(110) YScInN3 surface (I4mm), 4.7 Å thick layer; DFT-PBEsol; ionization potential (IP) 3.6 eV
(100) monoclinic Ga2O3 surface, 6.0 Å thick layer; HSE06@PBE; ionization potential (IP) 8.4 eV
alpha-GeSe, freestanding sheet, 4 layers thick; HSE06@PBE; ionization potential (IP) 4.8 eV; vs expt.: GeSe (orthorhombic (GeS-type, Pnma)): ionisation energy 5.47 eV (photoemission)
(11-20) TlYS2 surface (R-3m), 7.9 Å thick layer; DFT (r2SCAN); ionization potential (IP) 5.0 eV
(11-20) GaAlO3 surface (R-3), 4.9 Å thick layer; DFT-PBEsol; ionization potential (IP) 6.8 eV
(11-20) Al2PAs surface (R3m), 11.8 Å thick layer; RPBE; ionization potential (IP) 5.4 eV
(11-20) CdSiNSb surface (P3m1), 3.9 Å thick layer; hybrid DFT (HSE06); ionization potential (IP) 5.5 eV
Hg2SiO4 (Fddd), freestanding sheet, 1 layer thick; PBE+D3(BJ); ionization potential (IP) 6.7 eV
GeBiSbTe4, neutral Te vacancy (V_Te) (next to 3 Bi and 3 Ge) in a sheet, 28-atom supercell; HSE06@PBE (remark: doubtful); ionization potential (IP) 4.4 eV
(11-20) Hg2AsI surface (R3m), 9.0 Å thick layer; PBE+D3(BJ); ionization potential (IP) 5.2 eV
HfZrSe4 (C2/m), freestanding sheet, 2 layers thick; HSE06@PBE; ionization potential (IP) 5.9 eV
(100) CdZn2S2Se surface (Imm2), 4.0 Å thick layer; PBE+D4; ionization potential (IP) 5.8 eV
Ga3TeSe2, freestanding sheet; HSE06@PBE; ionization potential (IP) 5.8 eV
quartz (SiO2) (P3121), (0001) facet, 5.5 Å thick layer; DFT-PBE; ionization potential (IP) 8.5 eV; vs expt.: SiO2 (amorphous): ionisation energy 9.4 eV
InBiPBr, freestanding sheet, +2% in-plane biaxial strain; hybrid DFT (HSE06) (remark: doubtful); ionization potential (IP) 4.8 eV
PbSn4Se5 (I4/mmm), (100) surface, 8.6 Å film; DFT (LDA); ionization potential (IP) 4.9 eV
sanmartinite (ZnWO4), (001) facet, 10.0 Å thick layer; HSE06@PBE; ionization potential (IP) 9.0 eV
(11-20) CdZnTe2 surface (P3m1), 6.8 Å thick layer; DFT-PBE; ionization potential (IP) 5.5 eV
3C-SiC (F-43m), (110) surface, 7.7 Å film, hydrogen-capped; WC; ionization potential (IP) 5.1 eV
(100) In3P2As surface (Imm2), 8.3 Å thick layer; HSE06@PBE; ionization potential (IP) 5.5 eV
SiGe (Imm2), (100) surface, 5.9 Å film, hydrogen-capped; HSE06@PBE; ionization potential (IP) 5.1 eV
(11-20) Sn2SeTe surface (R-3m), 8.6 Å thick layer; DFT-PBEsol; ionization potential (IP) 4.5 eV
geikielite (MgTiO3), (0001) facet, 4.6 Å thick layer; PBE+U; ionization potential (IP) 4.9 eV
(110) zinc blende InP surface (F-43m), 4.2 Å thick layer; DFT (LDA); ionization potential (IP) 5.5 eV; vs expt.: ionisation energy 5.77 eV (single crystal, (110) face, 1x1 surface)